With PBE, we obtain for CoMn3 (P4/mmm, No. 123) (biaxial ε∥ = +2%, (001) plane) (remark: doubtful) a total magnetic moment per atom of 1.5 μB/atom.
With HSE06, we obtain for CrSe4V (Imma, No. 74) a total magnetic moment per atom of 0.6 μB/atom.
Calculations on NbO8RuV2 (Cm, No. 8) (+1.5% uniaxial deformation along [001]) with PBEsol yield a total magnetic moment per atom of 0.1 μB/atom.
With r2SCAN, we obtain for full-Heusler Co2GaMn a total magnetic moment per atom of 1.1 μB/atom. In experiments on it, the saturation moment per atom is 1.012 μB (L21 full Heusler (Cu2MnAl type), magnetometry).
With PBEsol, we obtain for AsCNi8 (P4/mmm, No. 123) a total magnetic moment per atom of 0.2 μB/atom.
Calculations on chromium sulfide bromide (Pmmn, No. 59) (-1.6% uniaxial deformation along [001]) with LDA yield a total magnetic moment per atom of 1.0 μB/atom. Measurements on unstrained CrSBr (orthorhombic layered van der Waals, Pmmn) find a saturation moment per atom of 0.9167 μB (single crystal, in a saturating field, magnetization).
With PBEsol, we obtain for Co3Fe2Pt3 (P4mm, No. 99) (biaxial ε∥ = +0.8%, (001) plane) a total magnetic moment per atom of 1.5 μB/atom.
Calculations on F6FeMnNa2 (C2/m, No. 12) with PBE (remark: not the ground state) yield a total magnetic moment per atom of 0.9 μB/atom.
With LDA, we obtain for CoFe2Pt (I4/mmm, No. 139) (fixed Fe2PtPd cell) a total magnetic moment per atom of 1.9 μB/atom.
With PBE, we obtain for Co7Mn (P4/mmm, No. 123) (biaxial ε∥ = -2.4%, (001) plane) a total magnetic moment per atom of 1.3 μB/atom.
With r2SCAN, we obtain for CoGeTi (P-62m, No. 189) a total magnetic moment per atom of 0.2 μB/atom.
With PBE, we obtain for FeMnSe2 (P-4m2, No. 115) a total magnetic moment per atom of 0.8 μB/atom.